DFT-HSE06 run on X2-Lu2SiO5 [C2/c] finished: calculated least direct gap = 6.25 eV; vs experiment: optical gap 6.6 eV (8 K)
DFT-HSE06 run on MgInGaTe4 [I-4] finished: calculated least direct gap = 2.16 eV, calculated band gap with spin-orbit coupling = 1.85 eV